Al6InSb7 (R3), on the lattice of InGa6Sb7 by r2SCAN -> hole mass (harmonic mean over directions) 0.193 m_e
manganese(II) selenide (P6_3/mmc) by HSE06 (remark: not the ground state; doubtful: it relaxed to a cell whose proportions differ from the given one's by over 8%) -> volume 21 Å³ per atom; vs measured: MnSe (P63mc): volume = 24.70 Å³/atom (diffraction)
Li2PbS2Se2Sn (P2), +0.75% biaxial strain in the (001) plane by PET-OMat-S (machine-learned potential) (remark: doubtful) -> energy relative to the unstrained cell 0.303 meV/atom, mean in-plane stress, positive in tension 0.261 GPa
vanadium monosulfide (F-43m) by HSE06 -> density of states within about 0.2 eV of the Fermi level 0.305 states/eV per atom, spin polarisation near the Fermi level -30.34 %, largest spin moment on one atom 2.191 μB
Sr2Y4Au4ZnAgIn6 (Imm2) by r2SCAN+rVV10 -> calculated band gap 0.0 eV
C10H2CuF12O4 (P-1) by r2SCAN+D3(BJ) (remark: without LO-TO splitting) -> highest zone-center phonon 3272 cm⁻¹
CoIr9Ru2 (P4/mmm), -2.4% biaxial strain in the (001) plane by PET-OMat-S (machine-learned potential) -> volume 14 Å³ per atom
MnSi2Zr2 (C2/m) by r2SCAN -> formation energy -0.7 eV per atom
ordered Zn0.25Cd0.75Se0.25Te0.75 (R3m) by PET-OMAD-S (machine-learned potential) -> shear modulus (Hill average) 14.77 GPa, Young's modulus (Hill average) 39.76 GPa, elastic constant C11 63.16 GPa, elastic constant C12 31.47 GPa, elastic constant C13 30.27 GPa, elastic constant C33 78.30 GPa
AlAuO2 (R3m) by MACE-MPA-0 (machine-learned potential) (remark: doubtful: it relaxed to a cell whose proportions differ from the given one's by over 8%) -> volume 14 Å³ per atom
Co7Ni5 (Pmm2) by HSE06 (remark: doubtful: the cell isn't fully relaxed) -> calculated band gap 0.0 eV
KLiTlSb (R3m) by PBEsol -> shear modulus (Hill average) 9.05 GPa, Young's modulus (Hill average) 23.22 GPa, elastic constant C11 38.98 GPa, elastic constant C12 14.47 GPa, elastic constant C13 10.93 GPa
SiSb3 (R-3m) by PBEsol -> volume 27 Å³ per atom
AuCuFe2O4 (P-6m2), +1.2% biaxial strain in the (0001) plane by r2SCAN -> largest spin moment on one atom 4.108 μB, energy relative to the unstrained cell 2.205 meV/atom, mean in-plane stress, positive in tension 2.796 GPa
Lu2O7TaY (Cmcm), +2.25% biaxial strain in the (001) plane, other dimensions held by HSE06 -> mean distance to the nearest neighbour 2.097 Å, shortest distance from Y to its first shell of neighbours 2.310 Å, longest distance from Y to its first shell of neighbours 2.669 Å
beryllium diphosphide (P2_1/c), +1% biaxial strain in the (010) plane by GLLB-SC -> electron effective mass 0.50 electron masses